DFT results

Calculations on TiAlCu2 [P4mm] with DFT-PBEsol yield an energy of formation of -0.20 eV/atom. With HSE06@PBE, we obtain for Ca<sub>3</sub>O<sub>6</sub>S [Cmcm] (at 2 GPa) a computed smallest direct gap of 3.604 eV. With DFT (LDA), we obtain for TaS<sub>2</sub> (tantalum sulfide) [P-3m1] (on the lattice of HfS2) an elastic constant C13 of 1.17 GPa, an elastic constant C33 of 32.54 GPa, an elastic constant C44 of 18.78 GPa and a Poisson's ratio (Hill average) of 0.099. With DFT-r2SCAN, we obtain for PtSi (platinum silicide) [P4/nmm] an elastic Debye temperature of 356.5 K. With DFT-PBEsol, we obtain for KLaZr<sub>2</sub>O<sub>6</sub> (potassium lanthanum zirconium oxide) [Pmm2] a computed band gap of 3.25 eV. Calculations on InGa<sub>2</sub>AlP<sub>4</sub> (indium gallium aluminum phosphide) [P-4m2] (+4.5% uniaxial strain along [001]) with DFT-PBEsol (remark: doubtful) yield a mean electronic relative permittivity of 10.52 and a long-wavelength refractive index (mean over directions) of 3.243. Calculations on tetragonal Bi₂RuScO₆ [P4/mmm] (at a pressure of 8 GPa) with PBE+U yield a density of states within about 0.2 eV of the Fermi level of 0.375 states/eV per atom, a spin polarisation near the Fermi level of -30.77 % and a largest spin moment on one atom of 0.858 μB. With DFT-r2SCAN, we obtain for cubic F<sub>3</sub>MnRb (+0.8% biaxial strain in the (001) plane) a net moment of 0.00 μB/atom. Calculations on Cl<sub>3</sub>Ge<sub>2</sub>Hg<sub>2</sub>N<sub>3</sub> [R3] with DFT-r2SCAN yield a volume of 17.3 Å³/atom. With PBE+D3(BJ), we obtain for WMoP2Cl2 [P-6m2] (at 6 GPa) a density of states within about 0.2 eV of the Fermi level of 0.645 states/eV per atom. With DFT-PBE, we obtain for NdS (neodymium sulfide) [Fm-3m] (-2.4% uniaxial strain along [001]) a density of 6.173 g/cm³, a mean distance to the nearest neighbour of 2.822 Å, a shortest distance from Nd to its first shell of neighbours of 2.822 Å, a longest distance from Nd to its first shell of neighbours of 2.899 Å and a mean transverse strain of 0.245 %. Measurements on unstrained NdS (Fm-3m) find a density of 6.23 g/cm³ (x-ray). With rSCAN, we obtain for C<sub>8</sub>Mo<sub>3</sub>Si<sub>5</sub> [P3m1] (+0.75% biaxial strain in the (0001) plane) a density of states within about 0.4 eV of the Fermi level of 0.385 states/eV per atom. Calculations on B2 AlSc [Pm-3m] with PET-OMAD-S (machine-learned potential) yield a volume of 18.7 Å³/atom. With DFT-PBEsol, we obtain for In<sub>3</sub>GaN<sub>4</sub> (indium gallium nitride) [Pm] (+1% biaxial strain in the (010) plane) an energy relative to the unstrained cell of 2.082 meV/atom and a mean in-plane stress, positive in tension of 2.490 GPa. With revPBE, we obtain for a sheet of WS2 an electron affinity of 3.76 eV. With DFT-PBEsol, we obtain for CSi<sub>3</sub> [Pmn2<sub>1</sub>] an energy of formation of 0.14 eV/atom. With WC, we obtain for ScAuSn [F-43m] (on the lattice of LuAuSn) (remark: doubtful: the gap is so narrow that the bands may be crossed or inverted) a computed band gap of 0.11 eV. With DFT-PBEsol, we obtain for GeNi<sub>4</sub>Si<sub>3</sub> [Pm] a lattice constant a of 5.186 Å, a lattice constant b of 3.363 Å, a lattice constant c of 5.589 Å, a density of 6.673 g/cm³, a mean distance to the nearest neighbour of 2.281 Å and a β of the conventional cell of 90.06 °. With revPBE, we obtain for TiNbGe4 [F222] a density of states within about 0.2 eV of the Fermi level of 0.375 states/eV per atom. With PET-OMAD-S (machine-learned potential), we obtain for YSc<sub>2</sub>Ga<sub>3</sub>N<sub>6</sub> (yttrium scandium gallium nitride) [P3m1] (remark: without LO-TO splitting) a top optical phonon of 659 cm-1. With rev-vdW-DF2, we obtain for half-Heusler NiSbSc (remark: doubtful: the gap is so narrow that the bands may be inverted) a mean electron mass of 0.81 m_e. With DFT-PBE, we obtain for a 2D sheet of GeMnP<sub>2</sub>Se<sub>6</sub> a largest spin moment on one atom of 4.147 μB. With MACE-MPA-0 (machine-learned potential), we obtain for intermetallic Mg<sub>2</sub>LiPd<sub>3</sub>In<sub>2</sub> [P-4m2] an energy of formation of -0.60 eV/atom. Calculations on La<sub>2</sub>SSe<sub>2</sub> [P-6m2] (-1% biaxial strain in the (10-10) plane) with DFT-PBE yield a lowest optical phonon at the zone centre (negative if imaginary) of -46.62 cm⁻¹, a mean electronic relative permittivity of 5.964 and a long-wavelength refractive index (mean over directions) of 2.442. Calculations on Li2CuMn3O8 [R-3m] with DFT-PBE (remark: doubtful) yield a density of states within about 0.4 eV of the Fermi level of 0.268 states/eV per atom, a spin polarisation near the Fermi level of 21.50 % and a largest spin moment on one atom of 2.395 μB. Calculations on face-centered cubic Pt with SevenNet-l3i5 (machine-learned potential) yield a volume of 15.7 Å³/atom. In the lab, Pt (Fm-3m) shows a volume of 15.08 Å³/atom (diffraction). Calculations on Sr2TiNbO6 [P4/mmm] (-1.2% biaxial strain in the (110) plane) with DFT-PBEsol yield a lattice constant a of 5.579 Å, a lattice constant c of 3.923 Å, a density of 5.604 g/cm³, a mean distance to the nearest neighbour of 2.121 Å, a shortest distance from Ti to its first shell of neighbours of 1.941 Å and a longest distance from Ti to its first shell of neighbours of 1.984 Å. Calculations on MoSSe<sub>7</sub>W<sub>3</sub> [P3m1] with PBE+D3(BJ) yield a volume of 19.5 Å³/atom. With PBE+D3(BJ), we obtain for S<sub>2</sub>Se<sub>2</sub>SnTa [P3m1] a density of 6.709 g/cm³, a mean distance to the nearest neighbour of 2.583 Å, a lattice constant a of 3.500 Å, a lattice constant c of 12.18 Å and a mean distance from the Ta site to its 6 nearest neighbours of 2.563 Å. Calculations on alarsite (AlAsO<sub>4</sub>) (-1.6% uniaxial strain along [0001]) with PET-OMat-S (machine-learned potential) yield an energy relative to the unstrained cell of 0.813 meV/atom and a uniaxial stress, positive in tension of -1.138 GPa. With DFT-PBE, we obtain for Hg3ZnTe4 [P-4m2] (+2.4% biaxial strain in the (001) plane) a volume of 35.3 Å³/atom. With DFT-PBEsol, we obtain for HfO<sub>8</sub>Si<sub>2</sub>Ti [I-4m2] a volume of 10.2 Å³/atom.